GGA-PBEsol predicts that hexagonal ordered BaCuP$_{0.5}$Sb$_{0.5}$ (P$\bar{6}$m2) (+2% biaxial strain in the (0001) plane) has a volume of 26.1 Å³/atom.
PET-OMAD-S (machine-learned potential) gives monoclinic ordered Ga$_{1.5}$Al$_{0.5}$BN$_3$ (Cm) (at 12 GPa) a volume of 8.9 Å³/atom.
GGA-PBE predicts that rhombohedral CuInC$_2$O$_6$ (R$\bar{3}$) has a volume of 10.9 Å³/atom.
GGA-PBEsol predicts that rhombohedral Ba$_2$LaTaO$_6$ (R$\bar{3}$) (+1% biaxial strain in the (0001) plane) has a volume of 16.1 Å³/atom.
PET-OMat-S (machine-learned potential) gives Hf6ZrN7 (C2/m) a volume of 11.7 Å³/atom.
Measurements on Pd2Si (P-62m) find a volume of 13.94 Å³/atom (diffraction). PET-OMat-S (machine-learned potential) gives Pd2Si (I4/mmm) (remark: doubtful) a volume of 15.6 Å³/atom.
As measured, Zr3GeO8 (I-42m) has a volume of 10.91 Å³/atom (diffraction). MACE-MPA-0+D3(BJ) (machine-learned potential) predicts that Zr3GeO8 (I-42m) has a volume of 11.2 Å³/atom.
CHGNet 0.3.0 (machine-learned potential) gives trigonal Sc$_2$InN$_3$ (P$\bar{3}$m1) (+3% biaxial strain in the (0001) plane) a volume of 12.3 Å³/atom.
GGA-PBEsol predicts that tetragonal ordered Ga$_{0.5}$Al$_{0.5}$P$_{0.25}$As$_{0.75}$ (P$\bar{4}$m2) has a volume of 22.1 Å³/atom.
GGA-PBEsol predicts that tetragonal ordered Sn$_{0.0625}$Si$_{0.4375}$Ge$_{0.5}$ (P$\bar{4}$m2) (at 6 GPa) has a volume of 20.6 Å³/atom.
DFT-LDA predicts that trigonal Sn$_3$CGe$_2$ (P3m1) has a volume of 23.0 Å³/atom.
GGA-PBE predicts that orthorhombic Pb$_2$ScTaS$_6$ (Pmma) has a volume of 23.1 Å³/atom.
GGA-PBEsol gives tetragonal ordered PbZr$_{0.5}$Ti$_{0.5}$O$_3$ (P4mm) a volume of 13.4 Å³/atom.
GGA-PBE gives orthorhombic Nb$_3$Co$_2$Ni$_2$Si$_5$ (Pmm2) a volume of 14.7 Å³/atom.
GGA-PBE predicts that monoclinic Nb$_4$AlN$_5$ (C2/m) (-3% biaxial strain in the (100) plane) has a volume of 10.1 Å³/atom.
r²SCAN predicts that cubic ordered Mn$_3$In$_{0.5}$Ga$_{0.5}$C (Fm$\bar{3}$m) (spins ferromagnetic) (remark: doubtful) has a volume of 13.1 Å³/atom.
optB88-vdW predicts that hexagonal niobium diboride has a volume of 9.4 Å³/atom.
CHGNet 0.3.0 (machine-learned potential) predicts that orthorhombic Hf$_3$SnO$_8$ (Cmmm) has a volume of 11.0 Å³/atom.
GGA-PBEsol predicts that rhombohedral ordered Hg$_{0.5}$Mg$_{0.5}$Te (R3m) has a volume of 33.9 Å³/atom.
GGA-PBEsol predicts that orthorhombic Ba$_2$SrZr$_3$O$_9$ (Cmmm) has a volume of 14.5 Å³/atom.
r²SCAN gives monoclinic CoPdNi$_2$Si$_8$ (Cm) (+0.8% biaxial strain in the (001) plane) a volume of 13.6 Å³/atom.
MACE-MPA-0 (machine-learned potential) gives rhombohedral B$_4$NAsSb$_2$ (R3m) a volume of 14.4 Å³/atom.
r²SCAN gives cubic K$_2$AgLuCl$_6$ (Fm$\bar{3}$m) a volume of 28.9 Å³/atom.
Experiment gives Co2MnSi (Fm-3m) a volume of 11.09 Å³/atom (diffraction). r²SCAN predicts that Heusler Co$_2$MnSi has a volume of 10.9 Å³/atom.